First-principles data

compound & space group & case & method & remark & calculated E$_g$ [eV] & measured \\
\hline
ZrSi2GeO8 & P-1 & - & GW (G0W0@PBE) & - & 4.63 & - \\
MoPt2Ni2Si4 & P3m1 & - & rSCAN & - & 0.00 & - \\
Ga$_3$InSe$_3$S & P3m1 & -2% biaxial strain in the (0001) plane & HSE06@PBE & - & 1.90 & - \\
MoWTaP$_3$ & P3m1 & - & revTPSS & - & 0.00 & - \\
tin dioxide & P3$_2$21 & on the lattice of TiO2 & PBE & - & 1.79 & unstrained SnO2 (rutile, P42/mnm): band gap 3.5 eV \\
TiZrGe$_2$Si$_2$ & C2 & +1% biaxial strain in the (001) plane & PBEsol & - & 0.00 & - \\
alpha-quartz germania & - & - & PBEsol & - & 3.16 & band gap 6.6 eV (hexagonal, quartz type) \\
trigonal Te & P3121 & +1.2% uniaxial strain along [1-100] & PBEsol & - & 0.00 & unstrained Te (P3121): band gap 0.33 eV (0 K) \\
Sn3SiO8 & Cmmm & - & PBEsol & - & 1.22 & - \\
rock-salt SrTe & Fm-3m & +1.6% biaxial strain in the (001) plane & PBE & - & 2.17 & unstrained SrTe (Fm-3m): smallest direct gap 3.6 eV (optical spectroscopy) \\
hafnium titanate & P-4m2 & at 12 GPa & HSE06 & - & 4.03 & HfTiO4 (orthorhombic, Pbcn): optical gap 3.42 eV (nanostructure, nanocrystalline sputtered film, allowed indirect transition, optical transmission) \\
TiNbSi2 & Pmmm & +3% uniaxial strain along [010], other dimensions held & LDA & - & 0.00 & - \\
CdMg$_3$O$_4$ & Pm-3m & at 6 GPa & HSE06@PBE & - & 2.81 & - \\
10H-silicon carbide & P3m1 & +1.2% uniaxial strain along [1-100] & PBE & - & 1.93 & unstrained SiC (6H, P63mc): band gap 3.0 eV (300 K) \\
Ni$_2$PdPt & I-4m2 & - & LDA & - & 0.00 & - \\
TiBaO$_2$S & P4/mmm & at 5 GPa & PBEsol+U & - & 0.80 & - \\
Mg$_3$PAs & Pmm2 & +3% biaxial strain in the (010) plane, other dimensions held & HSEsol & - & 1.80 & - \\
W$_2$PbBaO$_8$ & I-4 & - & HSE06@PBE & - & 5.01 & - \\
W4S7Se & Pm & +1% uniaxial strain along [010], other dimensions held & PBE+D3(BJ) & - & 0.84 & - \\
YPbNI2 & P-6m2 & - & optB88-vdW & - & 0.00 & - \\
Hg$_3$MgS$_4$ & Pm & - & HSEsol & - & 1.16 & - \\
Zn$_5$Se$_2$Te$_3$ & R3m & -2% biaxial strain in the (10-10) plane & PBE & - & 0.51 & - \\
NbTiCa$_2$O$_6$ & P4/mmm & - & r2SCAN & - & 0.00 & - \\
wurtzite aluminum nitride & P6$_3$mc & - & HSE06@PBE & - & 5.54 & band gap 6.2 eV (2H, direct) \\
Al$_2$ScLaO$_6$ & P2$_1$/c & - & PBEsol & - & 3.48 & - \\
Zn$_4$S$_3$O & Cm & +2.4% biaxial strain in the (010) plane & PBE+D3(BJ) & - & 0.52 & - \\
Zr$_2$GeSiTe$_8$ & Pmmm & - & r2SCAN+rVV10 & - & 0.00 & - \\
W$_4$ZrHf & F-43m & - & PBE & - & 0.00 & - \\
rock-salt germanium telluride & - & - & HSE06 & doubtful: the step to a band edge, which was taken from another method's bands, may not hold here & 0.31 & GeTe (R3m): optical gap 0.8 eV (crystalline, approximate absorption edge, probably Burstein-shifted above the true gap) \\
SnSi2O6 & C2 & - & HSE06@PBE & - & 5.10 & - \\
gold dioxide & R-3m & - & optB88-vdW & - & 0.00 & - \\
nickel phosphorus trisulfide & C2/m & +1% uniaxial strain along [100], other dimensions held & LDA & doubtful: the gap is so narrow that the bands may be crossed or inverted & 0.09 & NiPS3 (C2/m): optical gap 1.8 eV (roughly, the onset of absorption above weak d–d peaks, between 10 and 400 K, by spectroscopic ellipsometry, on a single crystal) \\